Calculated properties

CrC4 in P4/mnc by PET-OMat-S (machine-learned potential) → compression modulus 124 GPa
Li2IrIn in F-43m by LDA → formation enthalpy -0.27 eV atom⁻¹
hexagonal β-CuCNS, +1% biaxial strain in the (10-10) plane by r²SCAN → elastic strain energy 1.412 meV/atom, mean in-plane normal stress in the tension-positive convention 1.326 GPa
Rb2NaInI4 in P2/m by PBEsol → Hill-averaged shear modulus GH 6.10 GPa, aggregate Young's modulus Y (VRH) 15.98 GPa, Poisson's ratio νH in the Hill approximation 0.310, longitudinal sound speed in the polycrystalline material 2.351 km/s, shear sound speed (polycrystalline) 1.234 km/s
SrPtAuZn in R3m by r²SCAN+SOC (remark: doubtful: it includes the strain energy of another functional's geometry) → formation enthalpy -0.67 eV atom⁻¹
HfNb2Pt in P4_2/mmc by r²SCAN → calculated energy gap 0.00 eV
BaCu2SiS3Se in P1 by PBEsol → shear sound speed (polycrystalline) 2.170 km/s, elastic-constant Debye temperature TD 256.6 K
Mg2CuPt3Zn6 in Imm2 by r²SCAN → calculated energy gap 0.00 eV
CuHg2InS4 in Cm by HISS → volume per atom 23.3 Å3/atom
ScBiO4 in C2/c, on the lattice of YBiO4 by HSE06 → calculated smallest direct gap 2.208 eV
SrNi2Cd in R-3m by HSE06 → calculated energy gap 0.00 eV
Ga2BP3 in Cmc21 by r²SCAN → average distance from B to its 4 nearest neighbors 2.005 angstrom
Ba3SrCaO5 in Cm by HSEsol+SOC (remark: doubtful) → effective mass of electrons 0.55 mₑ
SrAuSi in Pmma by HSE06 (remark: doubtful) → density of states within about 0.2 eV of the Fermi energy 0.234 states/eV per atom
AlPdAu6 in I4/mmm by PET-OMat-S (machine-learned potential) → C44 16.65 GPa, Poisson's ratio νH in the Hill approximation 0.443, longitudinal sound speed in the polycrystalline material 3.108 km/s, shear sound speed (polycrystalline) 0.993 km/s, elastic-constant Debye temperature TD 130.6 K
Ta2AuAl in Cmm2 by optB88-vdW → volume per atom 17.3 Å3/atom
ordered GaP0.4Sb0.6 in I-4m2, on the lattice of Al5P2Sb3 by PBEsol → calculated energy gap 0.00 eV; vs measured: GaP0.4Sb0.6 (alloy, zinc blende, F-43m): band gap = 1.04 eV (film, 300 K, spectroscopic ellipsometry)
In2PdNi in P4/mmm by vdW-DF2 (remark: without LO-TO splitting) → top zone-centre optical mode 149 cm^-1
Ba2Ag5YSe5S in Cm by BEEF-vdW → effective mass of electrons 0.24 mₑ
wurtzite InP in P63mc, +1.5% shear strain between [11-20] and [0001] by HSE06 → calculated energy gap 1.42 eV; vs measured: InP (P63mc): band gap = 1.42 eV (nanostructure, 300 K, photoluminescence)
AuInTe4 in C2/m, +1.5% biaxial strain in the (001) plane by PBEsol (remark: without LO-TO splitting) → top zone-centre optical mode 157 cm^-1
InGaSbAs in P3m1 by PBEsol → formation enthalpy -0.10 eV atom⁻¹
Ba2TlNbO6 in I4/m by rVV10 → effective mass of electrons 0.32 mₑ
Mg2CdZn3Te6 in P3m1, +2.4% biaxial strain in the (0001) plane, other dimensions held by PET-OMat-S (machine-learned potential) → elastic strain energy 9.609 meV/atom, mean in-plane normal stress in the tension-positive convention 1.885 GPa